First-principles data

Bi1 Cs4 Mg1 P1 (R3m) | DFT (PBE) | calculated band gap: 0.3 eV
Mg2BeN2 (P21/c) | hybrid DFT (HSE06) | calculated band gap: 4.1 eV
B1 Li1 O2 (Pna2_1) | hybrid DFT (HSE06) | calculated band gap: 10.1 eV; vs experiment: B1 Li1 O2 (P21/c): optical gap = 7.56 eV (vacuum-UV transmission cutoff)
Au1 Cs2 Cu1 S2 (C2/m) | hybrid DFT (HSE06) | calculated band gap: 2.6 eV
K1 Li1 Lu2 Te4 (R-3m) | r2SCAN+rVV10 | calculated band gap: 1.5 eV
Eu3 I8 Sn1 (R-3m) | r2SCAN+rVV10 | calculated band gap: 0.3 eV
Co1 H3 Th1 (Cmcm) | DFT (PBEsol) | calculated band gap: 0.0 eV
Cs3AgTe (P3m1) | r2SCAN+rVV10 | calculated band gap: 1.9 eV
Na4SnO3 (Cc) | DFT (PBE) | calculated band gap: 1.8 eV
Ni1 Os1 Re1 (P2_1/m) | DFT (r2SCAN) | calculated band gap: 0.0 eV
Cd1 Mg4 Te5 (I-4) | DD-r2SCANH with spin-orbit coupling | calculated band gap: 3.4 eV
LiLuOF2 (P21/c) | DFT (r2SCAN) | calculated band gap: 5.3 eV
As3 Li1 Mg1 Sr3 (Pm) | DFT (r2SCAN) | calculated band gap: 1.5 eV
F2 N1 U1 (Cmcm) | hybrid DFT (HSE06) | calculated band gap: 2.2 eV
C3 U2 W1 (R-3m) | DFT (r2SCAN) | calculated band gap: 0.0 eV
O2 Ti1 (C2/m) | an optimally tuned hybrid | calculated band gap: 4.9 eV; vs experiment: O2 Ti1 (phase not stated): band gap = 3.2 eV (bulk)
F8 Ir1 Pt1 (P-1) | DFT (r2SCAN) | calculated band gap: 0.4 eV
F7 La1 Ti1 (Pmmn) | hybrid DFT (HSE06) | calculated band gap: 6.1 eV
Ga1 La1 O6 Te1 (P312) | hybrid DFT (HSE06) | calculated band gap: 5.3 eV
Cd1 Ga2 Sb4 Si1 (I-42m) | r2SCAN+rVV10 | calculated band gap: 0.4 eV
RaSrI4 (P21) | HSEsol | calculated band gap: 4.7 eV
Na2Li2CaP2 (R-3m) | hybrid DFT (HSE06) | calculated band gap: 1.9 eV
Fe1 O7 V1 W1 (R3) | r2SCAN+U | calculated band gap: 2.8 eV
Cd2 Cs1 Li3 S4 (I-4m2) | hybrid DFT (HSE06) | calculated band gap: 3.2 eV